We ran EAM (force field) on AgZr3 (space group P-6m2) and found that its mean atomic volume is 22 A^3/atom. Measurements on AgZr3 (P4/mmm) find a volume of 20.78 Å³/atom (diffraction).